- Sc₂SiS, slab model of the (11-20) surface, about 7 Å thick ({110} on the underlying cubic axes): HSEsol+SOC calculated band-gap energy 0.00 eV
- MgS2 (space group Pa-3), (110) surface, 8.6 Å film: DFT (r2SCAN) E_vac − E_CBM 3.28 eV
- PdAg₃PtNb (space group Pm): SCAN+rVV10 calculated band-gap energy 0.00 eV
- nickel monoaluminide (space group P2₁3): DFT (PBEsol) calculated band-gap energy 0.00 eV [experimental value: NiAl (CsCl structure, Pm-3m): band gap = 0 eV (metallic, no gap)]
- Al₃Ga₂N₂P₃ (space group P1), neutral Ga vacancy defect (next to 3 N and 1 P), 30-atom cell, from the pure elements: r2SCAN+rVV10 formation energy E_f 4.54 eV
- InAg₈ (space group I4/mmm), (100)-oriented surface, 4.3 Å film: vdW-DF2 (remark: doubtful: it includes the strain energy of another functional's geometry) specific surface energy 0.71 J m-2
- GaAl2N3 (space group I-4m2), (100) surface, 7.8 Å film: hybrid DFT (HSE06) calculated band-gap energy 3.25 eV [experimental value: GaAl2N3 (alloy, P63mc): band gap = 4.87 eV (film, optical transmittance and reflectance)]
- Au₂Cs₃Br (space group P4/mmm): WC calculated band-gap energy 1.65 eV
- Sc₂Y₃Sb₃ (space group P6₃/mcm), La dopant on an Y site, 8.33% La: r2SCAN+SOC near-Fermi-level density of states (DOS, window half-width ≈ 0.4 eV) 0.779 states/eV per atom
- aluminum sulfide (space group R-3), neutral interstitial Li, 70-atom cell: hybrid DFT (HSE06) calculated maximum bandgap in the neighbourhood of the Fermi energy 3.062 eV, calculated energy gap between occupied and unoccupied states 0.000 eV [experimental value: undoped Al2S3 (P61): band gap = 4.1 eV]
- NiDySb₂ (space group P4/nmm): DFT (PBEsol) lattice parameter a 4.300 angstrom, unit-cell parameter c 9.243 angstrom, density ρ 9.031 g cm⁻³, nearest-neighbor distance averaged over all atoms 2.795 angstrom, minimum distance between any two atoms 2.532 angstrom
- ordered In₀.₈₇₅Ga₀.₁₂₅P₀.₅As₀.₅ (space group Pmm2), neutral In vacancy defect (site 2 of 4), 32-atom cell: DFT (r2SCAN) average nearest-neighbor outward relaxation at the defect site -0.301 angstrom, largest displacement magnitude among host-lattice atoms 0.419 angstrom
- CaFeO2Cl (space group C2/m), (100) surface, 18.7 Å film: hybrid DFT (HSE06) (remark: not the ground state) maximum spin magnetic moment on a single atom 4.053 μ_B
- Al₂GaPdRh₂Hf₃ (space group Cm), Co dopant on a Rh site, 1 in 6: hybrid DFT (HSE06) substitutional energy 1.92 eV
- Sc5As4Se (space group I4/m), neutral Sc interstitial, 30-atom cell: hybrid DFT (HSE06) near-Fermi-level density of states (DOS, window half-width ≈ 0.4 eV) 0.354 states/eV per atom
- GaNa₄I₅ (space group C2/m): DFT (PBEsol) bulk modulus B_0 18 GPa